Computed values

Crystal, Space group, Method, Result, expt.
LaMg2Pd4Zn, "R-3m, #166", r2SCAN meta-GGA, D(E_F) 0.53 per eV per atom, -
C10H12MnN2O8S2, "P21/c, #14", r2SCAN+rVV10, "rate of change of the band gap with pressure -72.3 meV/GPa; computed slope of E_g versus the natural logarithm of volume 1.46 eV; computed direct band gap deformation potential ∂E_g,dir/∂ln V 2.28 eV; log-log slope of magnetic moment versus volume -0.01; bulk modulus under hydrostatic loading 20.1 GPa", -
ErCrO4, "I4122, #98", r2SCAN+U shifted to the HSE06 gap, "refractive index in the long-wavelength limit 2.17; ε_inf 4.71; refractive index n (λ = 589 nm) 2.54; long-wavelength refractive-index anisotropy 0.176; birefringence (λ = 589 nm) 0.132; E_onset (direct absorption, α = 1/μm) 2.33 eV", -
VAgSb, "P4/nmm, #129", r2SCAN meta-GGA, computed band gap with SOC 0.00 eV, -
Sr2GeSe4, "P21/m, #11", r2SCAN+rVV10, energy spacing of the two uppermost valence bands 0.24 eV, -
MgTi2O4, "P21, #4", r2SCAN+U, computed band-gap energy 1.26 eV, -
Pd15PtZn4, "P4/mmm, #123", r2SCAN meta-GGA, bare Drude plasma energy 4.62 eV; minimum Drude plasma frequency over polarization directions 4.13 eV; localised surface plasmon Q factor (−ε_1/ε_2) for 633 nm light 0.67; solar absorptivity of the opaque material 29 %; visible light transmittance of a 10 nm film 25 %; hyperbolic bandwidth 0.00 eV, -
ErAu2In, Fm-3m, r2SCAN meta-GGA, atomic volume 20.5 Å^3/atom, volume = 20.21 Å³/atom (diffraction)